Crystal & Symmetry & Case & Method & Remark & Result & observed \\
\hline
ordered Mg0.5Zn0.5Ag & P4/mmm & - & PET-OMat-S (machine-learned potential) & - & V/N 17.3 A^3/atom & Mg0.5Zn0.5Ag (Fm-3m): volume = 16.78 Å³/atom (diffraction) \\
Mg2C3 (magnesium carbide) & C2/m & silicon at the carbon position (5-fold site), substituted fraction x = 1/36 & r2SCAN meta-GGA & - & calculated widest DOS gap near the Fermi level E_F 1.514 eV; calculated E_gap (HOMO-LUMO) 1.514 eV & - \\
Ag-Zn compound Ag4Zn & C2/m & magnesium at the zinc position, substituted fraction x = 1/7 & DFT (PBEsol) & - & substitution energy E_sub -0.47 eV & - \\
Al4Hf2ZrC6 (aluminum hafnium zirconium carbide) & R3m & tin at the aluminum position (site 3 of 4), substituted fraction x = 1/16 & HSE06 hybrid DFT & - & substitution energy E_sub 1.87 eV & - \\
MnC6N6H8O2 & C2/m & neutral hydrogen vacancy defect (site 3 of 3), supercell size: 46 atoms & rVV10 & - & total magnetization of the cell 11 μ_B; largest local magnetic moment (spin contribution) 4.295 μ_B & - \\
Hf2Zr3C2N3 & Cm & neutral C vacancy (next to 6 Zr), 30-atom cell & DFT (PBEsol) & - & density of states within about 0.4 eV of the Fermi energy 0.283 states/eV per atom & - \\
Ba2TaAs3 & Cmcm & (100) surface, 12.8 Å film & HSE06 hybrid DFT & - & workfunction 2.02 eV & - \\
Au-Ag-Ga compound Au5Ag6Ga & - & film with its surfaces parallel to the (001) planes, ~12 Å slab cut parallel to the {110} planes of the tetragonal parent structure & BEEF-vdW & - & workfunction 4.80 eV & - \\
TiSi3O8 & Immm & - & r2SCAN meta-GGA & - & enthalpy of formation -2.95 eV atom⁻¹ & - \\
chalcopyrite GaCuS2 & - & rhodium at the copper position, substituted fraction x = 1/8 & r2SCAN+rVV10 & - & substitution energy E_sub 1.78 eV & - \\
ordered Ga0.25In0.75Sb0.5P0.25As0.25 & Pm & - & OFR2 & - & calculated electronic band gap 0.00 eV & - \\
Pd11SiIn4 & Immm & middle dopant–dopant configuration & MACE-MPA-0 (machine-learned potential) & - & pair interaction energy E_int (negative values indicate attraction) -0.497 eV & - \\
ordered Ga0.2Al0.8P0.4Sb0.6 & Cm & - & HSE06 hybrid DFT & - & V/N 25.3 A^3/atom & - \\
ordered YTe0.5Se0.5 & R3m & - & HSE06 hybrid DFT & doubtful & density of states within about 0.4 eV of the Fermi energy 0.278 states/eV per atom & - \\
AlHf2C MAX phase(10-10) slab & P6_3/mmc & 11.2 Å thick film & r2SCAN meta-GGA & - & surface energy γ 2.58 J/m2 & - \\
W-Pd-Zn compound WPd9Zn2 & P4/mmm & - & r2SCAN meta-GGA & - & enthalpy of formation -0.26 eV atom⁻¹ & - \\
o-SiP2 & Pnma & oxygen at the phosphorus position (site 1 of 4), substituted fraction x = 1/32 & rVV10 & - & calculated widest DOS gap near the Fermi level E_F 0.668 eV; calculated E_gap (HOMO-LUMO) 0.000 eV & undoped SiP2 (Pnma): optical gap = 2.06 eV (5.5 K, A-exciton photoluminescence) \\
Co2AlSi2 (cobalt aluminum silicide) & P-3m1 & antimony at the aluminum position, substituted fraction x = 1/6 & DFT (PBEsol) & - & density of states within about 0.4 eV of the Fermi energy 0.281 states/eV per atom & - \\
Zr-Pd-Ni-Al compound Zr3Pd2NiAl3 & P-62m & - & TPSS & doubtful: it includes the strain energy of another functional's geometry & enthalpy of formation -0.71 eV atom⁻¹ & - \\
C15 Cr2Nb & Fd-3m & gallium at the niobium position, substituted fraction x = 1/8 & TM & - & density of states within about 0.4 eV of the Fermi energy 0.867 states/eV per atom & - \\
TiNb3Ga2 & Cmmm & (010) surface, 13.0 Å film & PET-OMAD-S (machine-learned potential) & - & surface energy γ 1.50 J/m2 & - \\
Al2Ga2B2AsP5 & C2 & - & vdW-DF2 & doubtful & average electron effective mass 0.38 m0 & - \\
HfCu2In & - & (110) film, about 9 Å thick, with Au for the outermost Cu & HSE06 hybrid DFT & - & workfunction 4.81 eV & - \\
PdAg3 & Pmmn & (100) surface, 11.6 Å film & DFT (PBEsol) & - & density of states within about 0.2 eV of the Fermi energy 0.274 states/eV per atom & - \\
SrCa3Hf4O12 & Pm & - & DSH & - & calculated widest DOS gap near the Fermi level E_F 7.539 eV; calculated E_gap (HOMO-LUMO) 7.539 eV & - \\
Mg-Rh-Bi compound MgRh2Bi4 & R-3m & (10-11) face, 3.9 Å thick film & r2SCAN meta-GGA & - & mean distance to the closest neighbouring atom 2.761 Å; film thickness t from the outermost nuclear positions 2.098 Å; shortest nearest-neighbor distance 2.719 Å & - \\
Sr2CaIn2As4 (strontium calcium indium arsenide) & C2/m & - & MACE-MPA-0 (machine-learned potential) & without LO-TO splitting & ω_max(Γ) 201 cm-1 & - \\
BaMgF4 & Cmc21 & (010) surface, 7.3 Å film & HSE12 & doubtful: it includes the strain energy of another functional's geometry & surface energy γ 0.31 J/m2 & - \\
ordered WGe0.8Si1.2 & I4mm & - & PET-OMat-S (machine-learned potential) & - & C44 148.3 GPa; Hill-averaged Poisson ratio 0.204 & - \\
BiRu3O6 (bismuth ruthenium oxide) & R3 & - & vdW-DF2 & - & density of states within about 0.4 eV of the Fermi energy 0.663 states/eV per atom & - \\
Pb2Sn2HgS5 (lead tin mercury sulfide) & Cm & (010) face, 8.3 Å thick film & HSE06 hybrid DFT & - & calculated min. direct gap 1.990 eV & - \\
Ba7Bi3O2 & I4/mmm & W substituting for Bi (9-fold site), 1 in 6 & BEEF-vdW & - & density of states within about 0.4 eV of the Fermi energy 0.432 states/eV per atom & - \\